Q: What does HSEsol give for MnPt5 (Cmmm)?
A: The net moment is 1.0 μB per atom.

Q: What does rMS-RPBEl give for Be$_2$Cd$_2$SSe$_3$ (P3m1)?
A: The mean electron mass is 0.19 electron masses.

Q: What does GGA-PBEsol give for NbSiC2 (R3m)?
A: The density of states within about 0.2 eV of the Fermi level is 0.468 states/eV per atom, the mean Fermi velocity is 3.318 10⁵ m/s, the shear modulus (Hill average) is 78.80 GPa, the Young's modulus (Hill average) is 209.1 GPa, the elastic constant C11 is 372.4 GPa and the elastic constant C12 is 116.6 GPa.

Task: estimate the rVV10 result for Mo3N (P-6m2).
Answer: density of states within about 0.2 eV of the Fermi level 1.178 states/eV per atom and mean Fermi velocity 2.780 10⁵ m/s

Q: What does GFN1-xTB (tight binding) give for zinc-blende BP (F-43m) (+1.5% shear strain between [110] and [001]) (remark: without LO-TO splitting)?
A: The top optical phonon is 791 cm⁻¹.
As measured, unstrained BP (zinc blende, F-43m) has a highest zone-centre phonon of 794 cm⁻¹ (300 K, Raman scattering).

Q: What does LDA give for CuPd$_6$Pt (Fm-3m)?
A: The density of states within about 0.2 eV of the Fermi level is 1.513 states/eV per atom.

Task: estimate the r²SCAN result for ZnMg$_4$S$_3$Se$_2$ (R3m) ((0001) biaxial strain, ε = +1%) (remark: without LO-TO splitting).
Answer: top optical phonon 397 cm⁻¹

Task: estimate the rMS-RPBEl result for CsGaPH (P3m1).
Answer: mean electron mass 0.14 electron masses

Q: What does HSE give for Ir$_2$YCa (P4/mmm)?
A: The density of states within about 0.2 eV of the Fermi level is 0.422 states/eV per atom, the shear modulus (Hill average) is 50.51 GPa, the Young's modulus (Hill average) is 131.1 GPa, the elastic constant C11 is 164.4 GPa, the elastic constant C12 is 84.82 GPa and the elastic constant C13 is 82.16 GPa.

Q: What does GGA-PBEsol give for CsGeSbI6 (P312, No. 149) (in the TlGeSbI6 lattice)?
A: The mean electronic relative permittivity is 5.917 and the long-wavelength refractive index (mean over directions) is 2.432.

Q: What does evGW0@r2SCAN give for BaSb$_2$O$_6$ (C2/m)?
A: The calculated band gap is 4.4 eV.

Q: What does SCAN give for TiSiC$_2$ (P-4m2)?
A: The volume is 12 Å³ per atom.

Q: What does GGA-PBEsol give for Cu3Sc3SeS5 (P31m) (remark: without LO-TO splitting)?
A: The top optical phonon is 404 cm⁻¹.

Q: What does rVV10 give for Ti6IrPd (I4/mmm)?
A: The volume is 16 Å³ per atom.

Q: What does PET-OMAD-S+D3(BJ) (machine-learned potential) give for InRb$_2$KCl$_6$ (R-3) (remark: without LO-TO splitting)?
A: The top optical phonon is 284 cm⁻¹.

Q: What does PBEsol on HSE06 bands + spin-orbit coupling give for ZrGeO4 (Cmmm) (-0.75% biaxial strain in the (010) plane)?
A: The electron mobility at 300 K (mean over directions) is 178.8 cm²/(V s), the electron mobility at 300 K (in the strained plane, on average) is 214.5 cm²/(V s) and the electron mobility at 300 K (normal to the strained plane) is 107.3 cm²/(V s).

Task: estimate the GGA-PBEsol result for KGeP (P3m1).
Answer: bulk modulus 38 GPa

Q: What does PBEsol+SOC give for GaAuTe$_2$ (I-42d)?
A: The energy of formation is -0.2 eV per atom.

Q: What does GGA-PBEsol give for BiLu$_2$Te (R-3m)?
A: The bulk modulus is 66 GPa.

Task: estimate the r²SCAN result for MgAl2TiO6 (R-3).
Answer: lowest optical phonon at the zone centre (negative if imaginary) 145.9 cm⁻¹, mean lattice thermal conductivity at 300 K 9.932 W/(m K), lattice thermal conductivity across the c axis at 300 K 12.47 W/(m K), lattice thermal conductivity along the c axis at 300 K 4.851 W/(m K) and mean lattice thermal conductivity at 300 K with a single isotope of each element 9.981 W/(m K)

Task: estimate the r²SCAN result for Ge2C (I41/amd).
Answer: volume 15 Å³ per atom

Q: What does GGA-PBEsol give for Al$_6$Cd$_2$ZnW$_3$ (Fmmm) (remark: doubtful: it relaxed to a cell whose proportions differ from the given one's by over 8%)?
A: The volume is 16 Å³ per atom.

Q: What does AM05 give for VAg$_3$Te$_4$ (P-43m)?
A: The energy of formation is -0.1 eV per atom.

Task: estimate the MS-PBEl result for ZrSSe (P3m1) (remark: doubtful: it includes the strain energy of another functional's geometry).
Answer: energy of formation -1.5 eV per atom

Q: What does optB88-vdW give for AuRbH$_2$I$_4$ (I222)?
A: The lowest optical phonon at the zone centre (negative if imaginary) is -39.42 cm⁻¹.

Q: What does AM05 give for Ga$_3$Y$_4$Mg (P4/mmm)?
A: The density of states within about 0.2 eV of the Fermi level is 0.608 states/eV per atom.

Task: estimate the r²SCAN result for Cd$_7$MgSSe$_7$ (P3m1).
Answer: lowest optical phonon at the zone centre (negative if imaginary) 17.68 cm⁻¹, mean lattice thermal conductivity at 300 K 5.123 W/(m K), lattice thermal conductivity across the c axis at 300 K 5.739 W/(m K), lattice thermal conductivity along the c axis at 300 K 3.892 W/(m K) and mean lattice thermal conductivity at 300 K with a single isotope of each element 5.247 W/(m K)

Q: What does PET-MAD-S 1.6 (machine-learned potential) give for Al$_3$NP$_2$ (P6$_3$mc)?
A: The energy of formation is -0.7 eV per atom.

Q: What does MS-PBEl give for YTeH (P-6m2) (-3.6% strain along [0001], no Poisson relaxation)?
A: The energy relative to the unstrained cell is 12.38 meV/atom and the uniaxial stress, positive in tension is -5.573 GPa.

Q: What does HSE03 give for SnNi$_8$ (I4/mmm) (remark: doubtful: it relaxed to a cell whose proportions differ from the given one's by over 8%)?
A: The volume is 12 Å³ per atom.

Task: estimate the GGA-PBEsol result for Zn$_3$HgS$_3$Se (P3m1) (remark: doubtful: two programs disagree under PBEsol; without LO-TO splitting).
Answer: top optical phonon 333 cm⁻¹

Q: What does PET-OMat-S (machine-learned potential) give for GaLaAgCa (F-43m)?
A: The energy of formation is -0.4 eV per atom.